Simulation summary

PBEsol predicts that Hf1 O4 Ti1 (R-3m, No. 166) (constrained to the HfZrO4 lattice) has a mean distance to the nearest neighbour of 2.158 Å and a mean distance from the Ti site to its 8 nearest neighbours of 2.161 Å. PBEsol gives Bi1 Cl6 Li1 (R-3, No. 148) a volume of 24.3 Å³/atom. PBE gives rutile HfO2 (P42/mnm, No. 136) a lowest optical phonon at the zone centre (negative if imaginary) of 94.03 cm⁻¹, a mean electronic relative permittivity of 4.644, a long-wavelength refractive index (mean over directions) of 2.155 and a birefringence (extraordinary less ordinary index) of 0.136. As measured, HfO2 (phase not stated) has an electronic permittivity of 4 (from refractive index squared) and a refractive index of 1.95 (infrared). GFN1-xTB (tight binding) predicts that WZ InP has a shear modulus (Hill average) of 25.06 GPa, a Young's modulus (Hill average) of 66.94 GPa, an elastic constant C11 of 102.3 GPa, an elastic constant C12 of 53.15 GPa, an elastic constant C13 of 43.23 GPa and an elastic constant C33 of 126.8 GPa. In the lab, InP (F-43m) shows a shear modulus of 34.3 GPa (isotropic average of measured elastic constants) and a Young's modulus of 89 GPa. PBE predicts that PtBi2 (P-3m1) (started as C2/m) has a density of states within about 0.2 eV of the Fermi level of 0.640 states/eV per atom and an energy relative to the Pa-3 structure of 43.35 meV/atom. r2SCAN gives ThP (Pm-3m) a calculated band gap of 0.00 eV. As measured, ThP (rocksalt, Fm-3m) has a band gap of 0 eV (metallic, no gap). PBE+D3(BJ) predicts that Mo1 S3 Te1 W1 (P3m1, No. 156) (+3% (0001) biaxial strain) has a strain normal to the (0001) plane of -1.221 %. PET-OMat-S (machine-learned potential) gives Al6 Ta1 Ti1 (C2/m, No. 12) a lowest optical phonon at the zone centre (negative if imaginary) of 144.5 cm⁻¹. PBE predicts that Fe4 Li1 Na3 O8 (P1, No. 1) has a net moment of 0.00 μB/atom. GW (G₀W₀@PBEsol) gives Ba1 S1 (P63/mmc, No. 194) (+1.6% strain applied along the [1-100] axis) a calculated band gap of 3.66 eV. In the lab, unstrained Ba1 S1 (NaCl type, Fm-3m) shows a band gap of 3.81 eV (single crystal, 2 K, indirect, X conduction band to Gamma valence band). r2SCAN gives Mo1 O6 W1 (P21, No. 4) (-3% (001) biaxial strain) (remark: doubtful) a mean electron mass of 0.40 m_e. PET-OMat-S (machine-learned potential) predicts that PdAu7 (Fm-3m) has a lowest optical phonon at the zone centre (negative if imaginary) of 55.31 cm⁻¹. PBE0@PBE predicts that Mg1 O6 Sn5 (P4mm, No. 99) has a calculated smallest direct gap of 2.651 eV. PBE predicts that CaAl2 (I4/mmm) has a calculated band gap of 0.00 eV. r²SCAN+rVV10 gives Pt1 Ta1 Te4 (P2/m, No. 10) (remark: doubtful: it includes the strain energy of another functional's geometry) an energy of formation of -0.27 eV/atom. LDA gives monoclinic NiP2 (C2/c) (+1.6% biaxial strain in the (100) plane) a lowest optical phonon at the zone centre (negative if imaginary) of 93.95 cm⁻¹. PBE predicts that N11 Si6 Y3 (P4bm, No. 100) (at 4.5 GPa) has a hole mass (harmonic mean over directions) of 1.531 m_e. HSE06@PBE predicts that Cd1 Mg3 O4 (P3m1, No. 156) has a calculated smallest direct gap of 2.576 eV. PET-OMat-S (machine-learned potential) predicts that pyrite-type IrO2 (-1% (111) biaxial strain) (remark: without LO-TO splitting) has a top optical phonon of 694 cm-1. In the lab, unstrained IrO2 (rutile, P42/mnm) shows a highest zone-centre phonon of 752 cm⁻¹ (Raman scattering). r2SCAN gives a two-dimensional (2D) nanosheet of Hf1 Nb1 Se4 (remark: doubtful: it includes the strain energy of another functional's geometry) an energy of formation of -1.19 eV/atom. HSE06 gives AlPS4 (I222) a calculated band gap of 3.57 eV. MACE-MPA-0 (machine-learned potential) gives Ge3 N8 Si3 (Pm, No. 6) a volume of 11.6 Å³/atom. r2SCAN gives Ga3P2As (Imm2) (-2.4% uniaxial strain along [001]) a mean electron mass of 0.31 m_e. PET-OMAD-S (machine-learned potential) predicts that BaSrBi6 (P4/mmm) has an elastic constant C44 of 24.52 GPa, a Poisson's ratio (Hill average) of 0.318, a longitudinal speed of sound in a polycrystal of 2.709 km/s, a transverse speed of sound in a polycrystal of 1.400 km/s and an elastic Debye temperature of 147.5 K.